Computed values

formula, space group, system, functional, result, lab value
Zn4O3S, "I-42m, no. 121", under an applied pressure of 8 GPa, HSE06, theoretical smallest direct gap 2.486 eV, -
RbCsAg3AuSb2, "Cm, no. 8", -, HSE06, theoretical smallest direct gap 1.419 eV; isotropic shear modulus μ (Hill approximation) 4.87 GPa; VRH Young's modulus 13.56 GPa; VRH Poisson's ratio 0.393; longitudinal sound speed in the polycrystalline material 2.305 km/s; transverse sound velocity vt of the polycrystalline aggregate 0.968 km/s, -
TiSnSe4 (titanium tin selenide), "P2221, no. 17", -, SOGGA, theoretical smallest direct gap 0.994 eV, -
Cd3HgTe4 (cadmium mercury telluride), "Pmm2, no. 25", -, HSE06, theoretical smallest direct gap 1.065 eV, "Cd0.75Hg0.25Te (alloy, F-43m): optical gap = 1.15 eV (film, electrodeposited as x = 0.72, annealed at 300 C with Hg loss, optical absorption)"
monoclinic Ga2O3, -, "ε_biax = +3% in the (010) plane, all other strains zero", HSE06, theoretical smallest direct gap 3.657 eV, "unstrained Ga2O3 (β, C2/m): smallest direct gap = 4.9 eV (ARPES)"
Ga6N5P, "P31m, no. 157", -, HSE06, theoretical smallest direct gap 2.484 eV; hole effective mass (harmonic mean over directions) 0.470 m0, -
Al2Se5 (aluminum selenide), "I4/m, no. 87", uniaxial strain ε = -2% along [100], SOGGA11-X, theoretical smallest direct gap 4.072 eV, -
wurtzite GaN, "P63mc, no. 186", shear strain of +1.5% between the [0001] and [1-100] directions, HSE06, theoretical smallest direct gap 3.163 eV, "unstrained GaN (wurtzite, P63mc): band gap = 3.4 eV (optical)"
TiSnO4 (titanium tin oxide), "I-4m2, no. 119", (001) in-plane biaxial strain of +3%, HSE06, theoretical smallest direct gap 4.129 eV, -
Cs2CaH4 (cesium calcium hydride), "I4/mmm, no. 139", -, DD-r2SCANH, theoretical smallest direct gap 5.618 eV, -
Mo2SSeTe2, R3m, +1.2% biaxial strain in the (0001) plane, r2SCAN+rVV10, theoretical smallest direct gap 0.910 eV, -
LaN (lanthanum nitride), "P63/mmc, no. 194", -, revPBE0, theoretical smallest direct gap 2.046 eV, -
As2SnSe5, "P1, no. 1", cell parameters taken from Sb2SnSe5, B3PW91, theoretical smallest direct gap 2.103 eV, -
MgCd2O3 (magnesium cadmium oxide), "P-3m1, no. 164", (0001) in-plane biaxial strain of -1.5%, HSE06, theoretical smallest direct gap 2.091 eV, -
ZrCoBi, F-43m, +1% uniaxial strain along [110], DSH+SOC, theoretical smallest direct gap 1.426 eV, -
Na2In2TeSe3, "C2, no. 5", cell parameters taken from Ag2In2TeSe3, HSE06, theoretical smallest direct gap 2.502 eV, -